First-principles data

r²SCAN+D4 predicts that the potassium copper chloride KCuCl2 [I-42d, no. 122] ((001) in-plane biaxial strain of +0.75%) has a low-frequency dielectric constant of 9.

HSE predicts that Ga2In2N3Sb [Pm, no. 6] has a density of electronic states g(E) within roughly 0.4 eV on either side of the Fermi level of 0.088 states/eV per atom.

GGA-PBEsol gives Ga2BNAs2 [Cm, no. 8] a density of electronic states g(E) within roughly 0.4 eV on either side of the Fermi level of 0.121 states/eV per atom and a max. Γ phonon freq. (computed cell) of 631.2 cm^-1.

PET-OMat-S (machine-learned potential) predicts that the cadmium mercury zinc sulfide CdHg2ZnS4 [Cm, no. 8] (remark: without LO-TO splitting) has a highest Γ-point phonon frequency of 293 cm^-1.

MS1 predicts that the Hf-Ta-Ru compound HfTa2Ru3 [P4/mmm, no. 123] has an average volume per atom of 16 Å3/atom.

r²SCAN gives the cadmium manganese chromium selenide CdMnCr4Se8 [F-43m, no. 216] an enthalpy of formation of -0.9 eV/atom.

GGA-PBEsol predicts that Sb2SO6 [C2/c] (-1.5% biaxial strain in the (010) plane) has a calculated direct gap E_g,dir of 2.971 eV.

PBEsol+DMFT gives Ba2Rh2Zn [R-3m] (-1.6% biaxial strain in the (0001) plane) a max. long-lived d moment (PM state) of 0.072 μB, a largest instantaneous d-electron local moment of 1.055 μB and a quasiparticle mass renormalization of 1.084.

HISS predicts that the barium aluminum oxide Ba3AlO5 [I4/mcm, no. 140] has a density of electronic states g(E) within roughly 0.4 eV on either side of the Fermi level of 0.531 states/eV per atom.

GGA-PBEsol gives 2H-Ge (starting from the lonsdaleite prototype) an average volume per atom of 23 Å3/atom. Measurements on Ge (Fd-3m) find a volume of 22.64 Å³/atom (298 K, diffraction).

HSE gives the Ca-Y-Sn compound CaYSn2 [Amm2, no. 38] a density of electronic states g(E) within roughly 0.2 eV on either side of the Fermi level of 0.512 states/eV per atom and a mean Fermi velocity ⟨v_F⟩ of 4.705 10⁵ m/s.

r²SCAN predicts that the Sr-Ca-La-Ni compound SrCa2LaNi [P4/mmm, no. 123] has a density of electronic states g(E) within roughly 0.2 eV on either side of the Fermi level of 0.736 states/eV per atom, a direction-averaged Drude plasma frequency of 2.599 eV, an ab-plane unscreened plasma frequency of 2.336 eV, an intraband plasma energy for polarisation parallel to the c axis of 3.058 eV, a mean ρ_0 × λ over crystal directions of 29.69 10⁻¹⁶ Ω m² and an in-plane ρλ product of 36.96 10⁻¹⁶ Ω m².